## Hg3AsS4Cl (P6_3mc), using the r²SCAN-relaxed structure
HISS results
calculated band gap E_g: 2.73 eV
experiment: optical gap 2.41 eV (taken as an indirect gap, at room temperature, from a Tauc plot of absorption, on a single crystal)

## γ-germanium nitride, using the r²SCAN-relaxed structure
an optimally tuned hybrid with spin-orbit coupling results
calculated band gap E_g: 3.53 eV

## tetragonal bismuth chloride oxide (P4/nmm)
PBE0 results
calculated band gap E_g: 4.29 eV
experiment: band gap 3.4 eV

## Ba3V4O13 (C2/c)
r2SCANh results
calculated band gap E_g: 4.33 eV

## RbY(TeO3)2 (Pnma)
optB86b-vdW results
calculated band gap E_g: 2.90 eV

## calcium tungstate (I4_1/a), using the r²SCAN-relaxed structure
HSE06 with spin-orbit coupling results
calculated band gap E_g: 5.67 eV

## NaSc(SeO3)2 (Pnma), using the r²SCAN-relaxed structure
PBEsol with ACBN0's U's results
calculated band gap E_g: 4.81 eV
experiment: optical gap 5.5 eV (298 K, UV-vis diffuse reflectance)

## barium copper sulfur fluoride (P4/nmm), using the r²SCAN-relaxed structure
r2SCAN0 results
calculated band gap E_g: 3.69 eV
experiment: band gap 3.2 eV (P4/nmm, 298 K, bulk, undoped)

## Rb(H2SeO3)(HSeO3) (P2_12_12_1), using the r²SCAN-relaxed structure
an optimally tuned hybrid with spin-orbit coupling results
calculated band gap E_g: 7.16 eV
experiment: optical gap 4.84 eV (single crystal, 293 K, optical absorption edge)

## orthorhombic LGSe, using the r²SCAN-relaxed structure
HSE06 results
calculated band gap E_g: 3.18 eV
experiment: band gap 3.34 eV (single crystal, 298 K)

## Ba2ZnV2O8 (P2_1/c), using the r²SCAN-relaxed structure
LAK results
calculated band gap E_g: 4.03 eV

## FeOCl (Pmmn), on the r2SCAN+U+rVV10 structure
HSE06 results
calculated band gap E_g: 2.93 eV
experiment: band gap 1.9 eV

## Tl3AsS4 (Pnma)
r2SCAN, corrected for spin-orbit coupling results
calculated band gap E_g: 1.83 eV
experiment: band gap 1.8 eV

## Cs2CdGe3Se8 (P2_12_12_1), cell and ions relaxed in r2SCAN+rVV10
r2SCANh results
calculated band gap E_g: 2.41 eV
experiment: band gap 2.49 eV (orthorhombic)

## inverse spinel magnesium ferrite (Imma)
r2SCAN+D3 results
remark: D3 may have made this false
calculated band gap E_g: 0.73 eV

## wadeite-type potassium tetrasilicate
PBE results
calculated band gap E_g: 4.64 eV